r²SCAN+U run on hexagonal Ni2Mn3O8 (P63mc, no. 186) finished: atomic volume = 10 A^3/atom
r2SCAN meta-GGA run on NaCuSe (P63/mmc) finished: atomic volume = 20 A^3/atom; vs experiment: NaCuSe (P4/nmm): volume = 19.11 Å³/atom (diffraction)
rev-vdW-DF2 run on TaBS4 (I41/amd) finished: atomic volume = 17 A^3/atom
r2SCAN meta-GGA run on orthorhombic Ru2BP (Pmn21, no. 31) finished: atomic volume = 12 A^3/atom
r2SCAN meta-GGA run on B2 CoGa finished: atomic volume = 12 A^3/atom; vs experiment: volume = 11.92 Å³/atom (diffraction)
r2SCAN meta-GGA run on monoclinic Ni9Bi (C2/m, no. 12) finished: atomic volume = 13 A^3/atom
r2SCAN meta-GGA run on monoclinic Ga2P3H3 (Cc, no. 9) finished: atomic volume = 17 A^3/atom
r2SCAN meta-GGA run on monoclinic V6O13 (C2/m, no. 12) finished: atomic volume = 13 A^3/atom; vs experiment: volume = 11.49 Å³/atom (diffraction)
r²SCAN+rVV10 run on monoclinic CsTl4Br5 (C2/m, no. 12) finished: atomic volume = 32 A^3/atom
r2SCAN meta-GGA run on OsSbAs (P21/c) finished: atomic volume = 19 A^3/atom
DFT (PBE) run on tetragonal Cr8NiZn (P4mm, no. 99) finished: atomic volume = 12 A^3/atom
DFT (PBE) run on monoclinic FeVMoO7 (P2/m, no. 10) finished: atomic volume = 33 A^3/atom; vs experiment: FeVMoO7 (P-1): volume = 14.30 Å³/atom (153 K, diffraction)